Ca2BeN2 (space group I4/mmm) was studied in PBEsol, where its E_form equals -1.1 eV per atom.
RuCu2Al (space group F-43m) was studied in WC, where its E_form equals -0.2 eV per atom.
Heusler HfNi2Al (space group Fm-3m) was studied in TPSS (remark: doubtful: it includes the strain energy of another functional's geometry), where its E_form equals -0.6 eV per atom. Experiment gives HfNi2Al (Fm-3m) a formation enthalpy of -0.6032 eV/atom (high-temperature direct synthesis calorimetry).
SnP3 (space group R-3m) was studied in r²SCAN, where its E_form equals 0.0 eV per atom.